DFT results

Crystal, Symmetry, Theory, Result, measured
La4Ir2Zn, Cm, r2SCAN, "resistivity × MFP, worst axis 51.2 ×10⁻¹⁶ Ω m²", -
Ba5Er8Zn4O21, I4/m, r2SCAN, nearest-neighbour Zn–O distance 1.97 angstrom; nearest-neighbour Er–O distance 2.26 angstrom; nearest-neighbour Ba–O distance 2.64 angstrom, -
C26H16N8O2, P-1, r²SCAN+SOC, spin-splitting energy ΔE (VB) 0.00 meV; spin-splitting parameter α of the valence band 0.00 eV Å; conduction-band spin splitting 0.00 meV; spin-splitting parameter α of the conduction band 0.00 eV Å, -
RbZn2(BO3)Br2, R32, r2SCAN, mean Rb Bader volume 29.6 Å³; mean Zn Bader volume 11.7 Å³; mean B Bader volume 1.7 Å³; mean O Bader volume 16.8 Å³; mean Br Bader volume 45.7 Å³, -
GaSe, P-6m2, r²SCAN+rVV10, conduction-band density-of-states effective mass 0.32 mₑ; effective density of states in the conduction band at room temperature 4.6e+18 per cm³; energy separation to the next conduction band 0.04 eV; hole effective mass 0.37 mₑ; density-of-states mass md* for holes 0.72 mₑ; valence-band effective DOS at room temperature 1.5e+19 per cm³, "hole mass 1.1 m_e (epsilon (AB stacking), in the basal plane, 85 K, ARPES)"
Nb2V4W3, P-3m1, r2SCAN, imaginary dielectric function ε2 (interband only) at 0.5 eV 56; imaginary dielectric function ε2 (interband only) at 0.75 eV 24; imaginary dielectric function ε2 (interband only) at 1 eV 20; imaginary dielectric function ε2 (interband only) at 1.25 eV 21; imaginary dielectric function ε2 (interband only) at 1.5 eV 24; imaginary dielectric function ε2 (interband only) at 2 eV 25, -
Ba2BiInTe5, Cmc21, r²SCAN+rVV10, electron effective mass m* 0.22 mₑ, -
Mn5Te8, C2/m, r²SCAN+rVV10, Mn 3d orbital occupancy per atom 5.4; occupied Mn 3d band center relative to the Fermi level -3.65 eV; Te 5s orbital occupancy per atom 1.9; occupied Te 5s band center relative to the Fermi level -11.45 eV; Te 5p orbital occupancy per atom 4.5; occupied Te 5p band center relative to the Fermi level -3.04 eV, -
YRh6Ge4, P-6m2, r2SCAN, mean Bader charge on yttrium atoms 1.81 e; mean Bader charge on rhodium atoms -0.48 e; mean Bader charge on germanium atoms 0.27 e, -
La2PdZn3, Pmm2, r2SCAN, bulk modulus 64 GPa, -
Ba4Cu3TiO9, Pm-3n, r²SCAN+U, energy above hull (E_hull) 20 meV per atom; density 6.30 g/cm3, -
PbSn5Br12, C2/m, r²SCAN+rVV10, principal EFG component Vzz at the Pb site 5.32 ×10²¹ V/m²; Pb quadrupolar asymmetry parameter ηQ 0.00, -
Mn3Pd12Si, P4/mmm, r2SCAN, N(EF) 0.77 per eV per atom, -
YAu2Sn2, P21/m, r2SCAN, unscreened Drude ħω_p 3.72 eV; lowest principal unscreened plasma frequency 2.42 eV; first (lowest) plasmon energy 12.62 eV; plasmonic quality factor −ε1/ε2 at 633 nm 0.18; percentage of solar radiation absorbed by an opaque slab 37 %; luminous transmittance T_lum for a 10 nm thin film 20 %, -
KMgIrCl6, P-31c, r²SCAN+rVV10, nearest-neighbour Ir–Cl distance 2.36 angstrom; nearest-neighbour Mg–Cl distance 2.49 angstrom; nearest-neighbour K–Cl distance 3.07 angstrom, -
TlTe, I4/mcm, r²SCAN+rVV10, principal EFG component Vzz at the Tl site 2.78 ×10²¹ V/m²; Tl quadrupolar asymmetry parameter ηQ 0.78, -
C3H6N8O3, P21/c, r²SCAN+rVV10, mean C Bader volume 6.9 Å³; mean H Bader volume 2.4 Å³; mean O Bader volume 13.9 Å³; mean N Bader volume 12.4 Å³, -
K3Tl2S4, C2/c, r²SCAN+rVV10, occupied S 3p band center relative to the Fermi level -2.86 eV, -
Tl2UO2(TeO3)2, P21/c, r²SCAN+rVV10, principal EFG component Vzz at the U site 69.8 ×10²¹ V/m²; U quadrupolar asymmetry parameter ηQ 0.05, -
Tl2BiScTe4, P2/m, HSE06, calculated band gap 0.5 eV, -
Tl2TiTe3O12, C2, r²SCAN shifted to the HSE06 gap, "energy at which direct absorption first reaches 1 per micrometre 4.19 eV; calculated absorption edge offset above Eg 0.82 eV; energy at which direct absorption first reaches 10 per micrometre 4.35 eV; direct optical absorption coefficient α at λ = 589 nm 0.00 per μm; ideal solar cell efficiency η (thickness L = 0.5 μm, direct absorption) 0.0 %", -
Ir2ZrGa, I4/mmm, r2SCAN, calculated band gap including spin-orbit coupling 0.00 eV, -
LaCo3B, Imma, r2SCAN, mean Bader charge on lanthanum atoms 1.46 e; mean Bader charge on cobalt atoms -0.26 e; mean Bader charge on boron atoms -0.68 e, -
ZnZr(SO4)3, R3c, r2SCAN, Zn 3d orbital occupancy per atom 10; Zn 3d-band center vs. VBM (occupied states) -3.37 eV; Zr 4d orbital occupancy per atom 1.8; Zr 4d-band center vs. VBM (occupied states) -4.62 eV; S 3p orbital occupancy per atom 1.2; S 3p-band center vs. VBM (occupied states) -6.29 eV, -
RbTlCdBr4, P21/m, r²SCAN+rVV10, Cd 4d-band center vs. VBM (occupied states) -7.27 eV; Br 4p orbital occupancy per atom 5.6; Br 4p-band center vs. VBM (occupied states) -1.32 eV, -
CsNp2Se6, C2/m, r²SCAN+rVV10, Se–Se nearest-neighbor distance 2.39 angstrom; nearest-neighbour Np–Se distance 2.90 angstrom; nearest-neighbour Cs–Se distance 3.59 angstrom, -
ScHf3, P63/mmc, r2SCAN, Sc 3d contribution to N(EF) in states per eV per Sc atom 0.47; Hf 5d contribution to N(EF) in states per eV per Hf atom 0.57, -
ZrGaSi, Cmcm, r2SCAN, imaginary dielectric function ε2 (interband only) at 3 eV 21; imaginary dielectric function ε2 (interband only) at 5 eV 12, -
CdAl4As4S, R3m, r2SCAN, mean Cd Bader volume 21.3 Å³; mean Al Bader volume 7.3 Å³; mean As Bader volume 38.2 Å³; mean S Bader volume 29.3 Å³, -
CsMgZnF6, Imma, r2SCAN, calculated band gap in the semiconducting spin channel 7.39 eV, -
BaLa5Te6, C2/m, r²SCAN+rVV10, principal EFG component Vzz at the Ba site -0.70 ×10²¹ V/m²; Ba quadrupolar asymmetry parameter ηQ 0.41; Ba quadrupolar coupling constant CQ (absolute value) 4.00 MHz; highest pure quadrupole resonance frequency of barium 2.05 MHz, -
Ba4RhIr2O10, Cmc21, r2SCAN, mean atomic volume 15 A^3/atom, -